Computed values

lime (CaO), biaxially strained by -2% in the (111) plane; DD-RSH-CAM; theoretical Eg (direct) 7.342 eV [expt.: unstrained CaO (NaCl structure, Fm-3m): smallest direct gap = 6.88 eV (2 K, at X)]
Be2PN3 (space group Cmc21), at 10 GPa; HISS; theoretical Eg (direct) 7.194 eV
Ga2Al2BP5 (space group R3m), +1% biaxial strain in the (10-10) plane; mBJ; theoretical Eg (direct) 1.491 eV
ZnO (space group P6_3mc); DD-r²SCANH; theoretical Eg (direct) 3.190 eV [expt.: ZnO (wurtzite, P63mc): band gap = 3.2 eV]
Al5As4Sb (space group I-4m2), ε = +1% along [001], all other strain components zero; MS1; theoretical Eg (direct) 1.654 eV
RbK2H2F (space group I4/mmm); HSE06 hybrid DFT; theoretical Eg (direct) 4.968 eV
Cu2ZnSnS3Se (space group P1), -1% strain applied along the [010] axis; r²SCAN+SOC; theoretical Eg (direct) 0.383 eV
B4NP2As (space group Pm); HSE06 hybrid DFT; theoretical Eg (direct) 1.013 eV; hole effective mass (harmonic mean over directions) 0.310 m_0
Hf3ZrS8 (space group C2/m); HSEsol; theoretical Eg (direct) 1.198 eV
RbK2LaBr6 (space group R3), +1% biaxial strain in the (0001) plane; r2SCAN meta-GGA; theoretical Eg (direct) 4.553 eV
KRbBi2S4 (space group C2); r²SCAN+rVV10; theoretical Eg (direct) 2.093 eV
half-Heusler TiNiSn (space group F-43m); HSE06 hybrid DFT; theoretical Eg (direct) 1.558 eV
GeO2 (space group P2_1/c); DD-r²SCANH; theoretical Eg (direct) 7.842 eV [expt.: GeO2 (rutile, P42/mnm): band gap = 4.68 eV (10 K, optical absorption)]
Y2In3Ga3N8 (space group P3m1); r2SCAN meta-GGA; theoretical Eg (direct) 0.901 eV
InGaAl4P2As4 (space group Cm), under biaxial strain of +3% in the (100) plane, other dimensions fixed; AM05; theoretical Eg (direct) 1.138 eV
InGa3Al2P6 (space group Pmm2); WC; theoretical Eg (direct) 1.351 eV